{"compound": "HfTi₂TaSi₈ (hafnium titanium tantalum silicide)", "space_group": "Pm", "system": "Mg_Ti (site 2 of 2), on 1 of 4 sublattice sites", "method": "PBEsol", "substitution energy [eV]": 2.5}
{"compound": "GeSi₂(110) surface", "space_group": "C2/m", "system": "11.1 Å film with H-terminated surfaces", "method": "PBE0@PBE", "calculated smallest direct gap [eV]": 2.813}
{"compound": "TiAuAg₂ intermetallic", "space_group": "P4/mmm", "system": "(110) surface plane, 4.8 Å thick film", "method": "EAM (force field)", "surface energy [J/m²]": 0.9}
{"compound": "HfZrSe2Te2", "space_group": "P2/m", "method": "rev-vdW-DF2", "density of states within about 0.4 eV of the Fermi level [states/eV per atom]": 0.222}
{"compound": "B2 iron monoaluminide", "method": "PBE", "net magnetic moment [μB per atom]": 0.4}
{"compound": "In₃NPAs", "space_group": "P3m1", "method": "PBE", "lattice constant a [Å]": 4.060, "lattice constant c [Å]": 19.92}
{"compound": "InGaN2", "space_group": "Pmc21", "system": "neutral In vacancy, 32-atom cell", "method": "RPBE", "net spin moment of the cell [μB]": 3, "largest spin moment on one atom [μB]": 0.580}
{"compound": "KIn₄ intermetallic", "space_group": "I4/mmm", "system": "(100) surface plane, 7.4 Å thick film", "method": "MACE-MPA-0 (machine-learned potential)", "surface energy [J/m²]": 0.4}
{"compound": "Zn2Cd2SSeTe2", "space_group": "Pm", "method": "PET-OMat-S (machine-learned potential)", "bulk modulus [GPa]": 44}
{"compound": "GST (Ge₂Sb₂Te₅)", "space_group": "Cm", "system": "(010) surface plane, 12.2 Å thick film", "method": "HSE06", "calculated smallest direct gap [eV]": 0.822, "observed": "bulk Ge2Sb2Te5 (alloy, P-3m1): optical gap 0.5 eV (optical absorption edge)"}
{"compound": "K₂Sb₄S₇", "space_group": "C2/c", "system": "neutral Sb_K, 26-atom simulation cell", "method": "r²SCAN", "mean outward shift of the defect site's first shell of neighbours [Å]": -0.111, "largest shift of a host atom [Å]": 0.600}
{"compound": "Sc₂SeTe₂", "system": "2D sheet", "method": "HSE03", "remark": "doubtful", "electron affinity [eV]": 4.5}
{"compound": "wurtzite magnesium telluride(112̄0) surface", "system": "11.4 Å thick film", "method": "LDA", "ionization potential [eV]": 6.0}
{"compound": "titanium oxybromide (TiOBr)", "space_group": "Pmmn", "system": "2D sheet, layer number N = 1", "method": "LDA", "density of states within about 0.2 eV of the Fermi level [states/eV per atom]": 0.522}
{"compound": "ZrO2", "space_group": "P42/nmc", "system": "(100) surface, 9.0 Å film", "method": "HSE06@PBE", "calculated band gap [eV]": 4.9, "observed": "bulk ZrO2 (tetragonal, P42/nmc): band gap 5.8 eV"}
{"compound": "Cu2SO4", "space_group": "Fddd", "system": "sheet, 1 layer", "method": "rVV10", "ionization potential [eV]": 5.6}
{"compound": "Hg₅S₂Se₂Te(100) surface", "space_group": "Imm2", "system": "6.5 Å thick film", "method": "PBE", "calculated smallest direct gap [eV]": 0.533}
{"compound": "beta-NaFeO2-type magnesium silicon nitride(010) surface", "system": "9.7 Å thick film", "method": "PET-OMat-S+D3(BJ) (machine-learned potential)", "surface energy [J/m²]": 2.4}
{"compound": "TaSTe", "space_group": "P6̄m2", "system": "Nb_Ta (next to 6 Te), Nb doping level: 25%", "method": "LDA", "remark": "doubtful", "density of states within about 0.4 eV of the Fermi level [states/eV per atom]": 0.823}
{"compound": "hexagonal tungsten carbide", "system": "-1.5% biaxial strain in the (0001) plane", "method": "PBEsol", "remark": "doubtful: the average over energy may be far from the value at the Fermi level itself, and can even change the other way", "density of states within about 0.4 eV of the Fermi level [states/eV per atom]": 0.143}
{"compound": "CsLuAsBr", "space_group": "P6̄m2", "system": "neutral Oᵢ, 32-atom simulation cell", "method": "PBEsol", "remark": "doubtful", "largest spin moment on one atom [μB]": 0.675}
{"compound": "ScInN₂ (scandium indium nitride)", "space_group": "C2/m", "system": "(100) surface plane, 14.5 Å thick film", "method": "PBEsol", "mean distance to the nearest neighbour [Å]": 2.200, "distance between the film's outermost nuclei [Å]": 12.87, "shortest distance between two atoms [Å]": 2.072}
{"compound": "chalcopyrite silver thiogallate", "system": "neutral V_Ag, 32-atom supercell, elemental reference states", "method": "PBE", "remark": "doubtful: it includes the strain energy of another functional's geometry", "formation energy [eV]": 0.7}
{"compound": "Bi₄Sb₂Te₉", "system": "2D sheet", "method": "HSE06", "calculated widest gap near the Fermi level [eV]": 1.191, "calculated gap between filled and empty levels [eV]": 1.191}
{"compound": "In3Al2BN6", "space_group": "P31m", "method": "TPSS", "remark": "doubtful: the cell and its end members may not have kept one structure", "energy of mixing from InAlN2 and InBN2 in the P3m1 structure [meV/atom]": -3.642}
{"compound": "In₃GaSe₄ (indium gallium selenide)", "space_group": "Pm", "method": "PBE+D3(BJ)", "mean electron effective mass [electron masses]": 0.07}
{"compound": "zirconium ruthenium phosphide (ZrRuP)", "space_group": "Pnma", "system": "(010) surface plane, 7.7 Å thick film", "method": "PBEsol", "mean distance to the nearest neighbour [Å]": 2.464, "distance between the film's outermost nuclei [Å]": 5.851, "shortest distance between two atoms [Å]": 2.293}
{"compound": "SnPtS2Se2", "space_group": "Pm", "method": "LDA", "calculated widest gap near the Fermi level [eV]": 0.592, "calculated gap between filled and empty levels [eV]": 0.592}
{"compound": "GeC₃Si₆", "space_group": "Cm", "method": "GFN1-xTB (tight binding)", "calculated band gap [eV]": 0.0}
{"compound": "Sn₃Ge₃H₂", "system": "2D sheet, fluorine replacing the outermost hydrogen", "method": "PBEsol", "work function [eV]": 6.7}
{"compound": "zirconium germanate (ZrGeO₄)", "space_group": "P2₁/c", "method": "MACE-MPA-0 (machine-learned potential)", "shear modulus (Hill average) [GPa]": 103.2, "Young's modulus (Hill average) [GPa]": 265.8, "highest zone-centre vibration of the computed cell [cm⁻¹]": 739.8, "Poisson's ratio (Hill average)": 0.287, "longitudinal speed of sound in a polycrystal [km/s]": 7.603, "transverse speed of sound in a polycrystal [km/s]": 4.155}
{"compound": "Ta₂NbN₃ (tantalum niobium nitride)", "space_group": "Ima2", "method": "LDA", "formation energy [eV per atom]": -1.6}